Computed values

MACE-MPA-0 (machine-learned potential) gives scandium orthoarsenate (I41/a) a shear modulus (VRH average) of 57.54 GPa, a modulus of elasticity (Hill average) of 153.5 GPa, a stiffness matrix element C11 of 303.8 GPa, a stiffness matrix element C12 of 128.4 GPa, a stiffness matrix element C13 of 99.93 GPa and a stiffness matrix element C33 of 180.7 GPa. PET-MAD-S 1.6 (machine-learned potential) gives ordered Ga0.5Al0.5Sb (Cm) a shear modulus (VRH average) of 29.22 GPa, a modulus of elasticity (Hill average) of 73.49 GPa, a Poisson's ratio (Voigt–Reuss–Hill average) of 0.257, a Vickers hardness (empirical model) of 4.413 GPa, a longitudinal wave velocity of the polycrystalline aggregate of 4.302 km s⁻¹ and a v_t (polycrystal) of 2.459 km s⁻¹. When Ga0.5Al0.5Sb (alloy, F-43m) is measured, the Knoop hardness is 335 kgf/mm² (polycrystal). MACE-MPA-0 (machine-learned potential) gives HfSc2SrO6 (Pmc21) a shear modulus (VRH average) of 71.02 GPa, a modulus of elasticity (Hill average) of 185.1 GPa, a Poisson's ratio (Voigt–Reuss–Hill average) of 0.303, a longitudinal wave velocity of the polycrystalline aggregate of 6.448 km s⁻¹, a v_t (polycrystal) of 3.429 km s⁻¹ and a Debye temperature from elastic constants of 492.5 K. PET-OMat-S (machine-learned potential) gives HfZrCN (P4/mmm) a shear modulus (VRH average) of 166.1 GPa, a modulus of elasticity (Hill average) of 404.1 GPa, a stiffness matrix element C11 of 449.1 GPa, a stiffness matrix element C12 of 156.4 GPa, a stiffness matrix element C13 of 103.4 GPa and a stiffness matrix element C33 of 513.9 GPa. SevenNet-0 (machine-learned potential) gives Ge2Si3C3Sn2 (R3m) a shear modulus (VRH average) of 12.80 GPa, a modulus of elasticity (Hill average) of 36.66 GPa, a stiffness matrix element C11 of 143.1 GPa, a stiffness matrix element C12 of 71.33 GPa, a stiffness matrix element C13 of 57.83 GPa and a stiffness matrix element C33 of 147.2 GPa. PET-OMat-S (machine-learned potential) gives zinc chromite (I41/amd) (remark: doubtful) a shear modulus (VRH average) of 85.32 GPa, a modulus of elasticity (Hill average) of 219.7 GPa, a Poisson's ratio (Voigt–Reuss–Hill average) of 0.288, a longitudinal wave velocity of the polycrystalline aggregate of 7.507 km s⁻¹, a v_t (polycrystal) of 4.098 km s⁻¹ and a Debye temperature from elastic constants of 613.8 K. MACE-MPA-0 (machine-learned potential) predicts that RuHfSr2O6 (C2/m) has a shear modulus (VRH average) of 53.47 GPa, a modulus of elasticity (Hill average) of 144.0 GPa, a Poisson's ratio (Voigt–Reuss–Hill average) of 0.347, a longitudinal wave velocity of the polycrystalline aggregate of 5.753 km s⁻¹, a v_t (polycrystal) of 2.785 km s⁻¹ and a Debye temperature from elastic constants of 393.6 K. DFT-PBEsol predicts that cinnabar HgTe (P3121) has a shear modulus (VRH average) of 14.95 GPa, a modulus of elasticity (Hill average) of 38.74 GPa, a stiffness matrix element C11 of 48.09 GPa, a stiffness matrix element C12 of 16.47 GPa and a stiffness matrix element C13 of 25.83 GPa. Measurements on HgTe (F-43m) find a shear modulus of 14.7 GPa and a Young's modulus of 39.4 GPa (290 K, Hill average from single-crystal stiffnesses).